Simulation summary

crystal	space group	system	functional	remark	result	experiment
HfZr2N3	P-3m1	-3% biaxial strain in the (0001) plane, other dimensions held	DFT-PBEsol	-	average DOS within approximately ±0.2 eV of the Fermi level 0.278 states/eV per atom; E$_{strain}$ 45.21 meV per atom; average in-plane normal stress (+ tensile, − compressive) -21.94 GPa	-
In2CTe	R3m	+1.5% biaxial strain in the (0001) plane, other dimensions held	PW91	-	average DOS within approximately ±0.2 eV of the Fermi level 0.017 states/eV per atom	-
Hg3SSe2	I-4m2	on the lattice of Cd3SSe2	DFT-PBEsol	-	G$_{VRH}$ 13.20 GPa; E$_{Hill}$ 36.98 GPa; c$_{11}$ 86.40 GPa; c$_{12}$ 43.09 GPa; c$_{13}$ 57.44 GPa; c$_{33}$ 70.79 GPa	-
Ba2In2O5	Ima2	-	HSE06@PBE	-	theoretical E$_{g}$ (direct) 2.262 eV	optical gap 2.94 eV (at an unstated temperature, by diffuse reflectance spectroscopy, on a polycrystal)
CsCl-type CaTl	Pm$\bar{3}$m	-	DFT-PBEsol	-	average DOS within approximately ±0.2 eV of the Fermi level 0.485 states/eV per atom; average Fermi velocity 9.149 10⁵ m/s; Drude plasma energy ħω_p averaged over directions 6.451 eV; orientationally averaged ρλ figure of merit 11.66 10⁻¹⁶ Ω m²	-
Cs$_{3}$CuCrO$_{4}$	Amm2	-	DFT-r2SCAN	-	maximum atom-resolved spin moment 2.820 Bohr magnetons	-
rutile-type zirconium dioxide	-	biaxially strained by -1.5% in the (001) plane	DFT-PBEsol	without LO-TO splitting	highest Γ-point phonon frequency 795 1/cm	unstrained ZrO2 (monoclinic, P21/c): highest zone-centre phonon 753 cm⁻¹ (powder, Raman spectroscopy)
PrLiOS	P4/nmm	-	DFT-PBE	-	maximum atom-resolved spin moment 1.942 Bohr magnetons	-
YScIn$_{2}$N$_{4}$	R$\bar{3}$m	-	DFT-PBEsol	-	unit cell dimension a 3.331 Å; c 31.55 Å; volumetric mass density 6.896 g cm⁻³; mean nearest-neighbor separation 2.318 Å	-
Sc$_{2}$PCl	Fmmm	-	DFT-r2SCAN	-	ΔH$_{f}$ -1.3 eV atom⁻¹	-
Li$_{4}$GeCO$_{6}$	C2	pressure: 8 GPa	DFT-PBEsol	-	electron band mass 1.42 m₀	-
HfZr$_{3}$Nb$_{2}$N$_{6}$	P3m1	biaxially strained by -1% in the (0001) plane	DFT-PBEsol	-	average DOS within approximately ±0.4 eV of the Fermi level 0.372 states/eV per atom; average in-plane normal stress (+ tensile, − compressive) -5.005 GPa	-
ordered Sn$_{0.2}$Ge$_{0.4}$Si$_{0.4}$	Cm	biaxially strained by +0.5% in the (001) plane	DFT-PBEsol	-	E$_{strain}$ 0.461 meV per atom; average in-plane normal stress (+ tensile, − compressive) 0.684 GPa	-
PbTi$_{2}$SnO$_{6}$	P4mm	-	LAK	doubtful	electron band mass 1.19 m₀	-
ordered Al$_{0.5}$In$_{0.5}$Sb	P$\bar{4}$m2	-0.75% axial strain in the [001] direction	DFT (LDA)	-	minimum optical phonon frequency ω$_{min}$ at the Γ point (imaginary modes negative) 47.75 1/cm	-
LiCu	R-3m	-	PET-MAD-S 1.6 (machine-learned potential)	-	ΔH$_{f}$ 0.0 eV atom⁻¹	-
D022 TaPd$_{3}$	-	-	EAM (force field)	-	mean atomic volume 16 Å^3/atom	volume 15.01 Å³/atom (diffraction)
Mo3Mn3Pt2	P-6m2	-	WC	-	average DOS within approximately ±0.2 eV of the Fermi level 0.965 states/eV per atom	-
ordered Hf$_{0.25}$Zr$_{0.75}$Si$_{2}$	Amm2	-	optB88-vdW	-	mean atomic volume 17 Å^3/atom	-
nickel germanate	Fd$\bar{3}$m	biaxially strained by +0.8% in the (001) plane	DFT-PBEsol	-	hole eff. mass (directional harmonic avg.) 1.609 m₀; maximum atom-resolved spin moment 1.539 Bohr magnetons; E$_{strain}$ 1.091 meV per atom; average in-plane normal stress (+ tensile, − compressive) 2.314 GPa	unstrained Ni2GeO4 (cubic, Fd-3m): ordered moment 2.2 μB (for Ni, 4.2 K)
cubic BaTiO3	Pm-3m	-	DFT-r2SCAN	-	theoretical E$_{g}$ 2.1 eV	band gap 3.41 eV (thermal gap from high-temperature equilibrium conductivity (above 600 C), conductivity minimum vs PO2)
InGaAl2PAs3	Amm2, No. 38	-	PW91	doubtful: it includes the strain energy of another functional's geometry	ΔH$_{f}$ -0.4 eV atom⁻¹	-
matlockite-type SrFBr	P4/nmm	+1.8% shear strain between [001] and [110]	DFT-PBEsol	without LO-TO splitting	highest Γ-point phonon frequency 289 1/cm	-
Cs2PdI6	Fm-3m	-2% uniaxial strain along [110]	DFT-PBEsol	-	E$_{strain}$ 0.396 meV per atom; stress along the uniaxial loading direction (positive for tension) -0.298 GPa	-
ordered Hf$_{0.6}$Zr$_{0.4}$O$_{2}$	I4/mmm	-	DFT-r2SCAN	-	electron band mass 1.05 m₀	-
Be2Ge	Fm-3m	+2.25% biaxial strain in the (110) plane	DFT-PBE	-	mean atomic volume 14 Å^3/atom	-
spinel zinc thiochromite	Fd$\bar{3}$m	-	PBE0	-	magnetization M 0.9 μB per atom	saturation moment per atom 0.8571 μB (single crystal, in a saturating field, 1.5 K, pulsed-field magnetisation)
PbGeSi$_{2}$O$_{8}$	C2/m	-	GW (G0W0 from PBE)	-	theoretical E$_{g}$ (direct) 2.700 eV	-
Ta2WMo2	C2/m	+0.5% biaxial strain in the (001) plane	EAM (force field)	-	E$_{strain}$ 1.064 meV per atom; average in-plane normal stress (+ tensile, − compressive) 2.053 GPa	-
calcite (calcium carbonate)	-	pressure: 6 GPa	PBE0@PBE	-	theoretical E$_{g}$ (direct) 8.197 eV	-
GeSi3	R3m	+1.5% biaxial strain in the (0001) plane	DFT-HSE06	-	theoretical E$_{g}$ (direct) 1.361 eV	-
KScHf2O6	P4/mmm	-	DFT-PBE	doubtful	hole eff. mass (directional harmonic avg.) 1.251 m₀	-